Within PBEsol, Ge₈S₃Se₄Te in No. 123 is found to have an energy of formation of -0.20 eV per atom. BiZnCaSb in No. 139 (under biaxial strain of -0.5% in the (100) plane) was studied in PBEsol, where its density of states within about 0.2 eV of the Fermi level equals 0.218 states/eV per atom, its energy relative to the unstrained cell equals 0.182 meV/atom and its mean in-plane stress, positive in tension equals -0.209 GPa. Ti10Si6C in P-31m was studied in PBEsol, where its density of states within about 0.4 eV of the Fermi level equals 0.694 states/eV per atom. BiMnKCl₆ in No. 149 (in the ferromagnetic phase) was studied in PBEsol, where its net moment equals 0.56 μB per atom. Within rSCAN, α-diplatinum silicide (+1% [110] uniaxial strain) is found to have a density of states within about 0.2 eV of the Fermi level of 0.251 states/eV per atom and a mean Fermi velocity of 10.51 10⁵ m/s. Sc₂Te₃ (scandium sesquitelluride) in No. 70 was studied in HSE06, where its lattice constant a equals 8.304 Å, its lattice constant b equals 11.71 Å, its lattice constant c equals 24.78 Å, its density equals 5.212 g/cm³, its mean distance to the nearest neighbour equals 2.903 Å and its shortest distance from Te to its first shell of neighbours equals 2.900 Å. In experiments on Sc2Te3 (Fddd), a = 8.222, b = 11.629, c = 24.608 Å (298 K, diffraction, on the paper's own axes). In experiments on Sc2Te3 (phase not stated), the density is 5.29 g/cm³. Within PBEsol+DMFT, Mo₂TaB₂ in No. 127 (under biaxial strain of +0.8% in the (001) plane) is found to have a computed band gap of 0.00 eV. PbCdF₆ in No. 148 was studied in r2SCAN, where its volume equals 12.1 Å³ per atom. Within LAK, SnGaIr₂Fe₄ in No. 115 is found to have a density of states within about 0.2 eV of the Fermi level of 0.589 states/eV per atom, a spin polarisation near the Fermi level of -44.78 % and a largest spin moment on one atom of 3.144 μB. BiScO₄ in No. 65 was studied in PET-MAD-S 1.6 (machine-learned potential), where its volume equals 12.9 Å³ per atom. Ti4AlN3 in P63/mmc was studied in GFN1-xTB (tight binding), where its volume equals 10.2 Å³ per atom. In experiments on Ti4AlN3 (P63/mmc), the volume is 11.33 Å³/atom (diffraction). HgZn₂Co₃Zr₃ in No. 38 (under biaxial strain of -3% in the (001) plane) was studied in PBEsol, where its density of states within about 0.4 eV of the Fermi level equals 0.827 states/eV per atom, its spin polarisation near the Fermi level equals -2.49 %, its largest spin moment on one atom equals 0.341 μB, its energy relative to the unstrained cell equals 14.98 meV/atom and its mean in-plane stress, positive in tension equals -5.192 GPa. MgGa2S4 in R3m was studied in LAK (remark: doubtful: it includes the strain energy of another functional's geometry), where its energy of formation equals -1.02 eV per atom. V₃TaTi₂C₄ in No. 164 (at 4 GPa) was studied in PBEsol+DMFT, where its computed band gap equals 0.00 eV. Within HSE06, Al₃In₂N₄P in No. 119 is found to have a density of states within about 0.2 eV of the Fermi level of 0.026 states/eV per atom. Within HSE06, AuHg4 in I4/m (remark: without LO-TO splitting) is found to have a top optical phonon of 102 cm⁻¹. Within r2SCAN, ordered Ta₀.₅Nb₀.₅Pd₂ in No. 65 (under biaxial strain of +2% in the (001) plane, other dimensions fixed) is found to have a mean distance to the nearest neighbour of 2.752 Å, a shortest distance from Nb to its first shell of neighbours of 2.753 Å and a longest distance from Nb to its first shell of neighbours of 2.908 Å. Ti3C2O in C2/m was studied in r2SCAN, where its bulk modulus equals 249 GPa. Within mBEEF, Sn₂TiMnPr in No. 119 (remark: doubtful) is found to have a density of states within about 0.2 eV of the Fermi level of 0.958 states/eV per atom, a spin polarisation near the Fermi level of 10.24 % and a largest spin moment on one atom of 3.643 μB. MnCaSb₂ in No. 129 was studied in AM05+U+SOC, where its computed band gap equals 0.00 eV. Al₂Ga₃ScN₆ in No. 21 was studied in PBEsol, where its mean electron mass equals 0.29 electron masses. Within vdW-DF-cx, C₁₀H₂₄N₂NiO₆ in No. 5 is found to have a net moment of 0.05 μB per atom. GaIn₂SbN₄ in No. 38 (using the In₂GaAlN₄ cell parameters) was studied in r2SCAN, where its mean distance to the nearest neighbour equals 1.990 Å and its mean distance from the Sb site to its 4 nearest neighbours equals 2.109 Å. Within PBEsol, CoTaZrSi₂ in No. 119 is found to have an energy of formation of -0.49 eV per atom.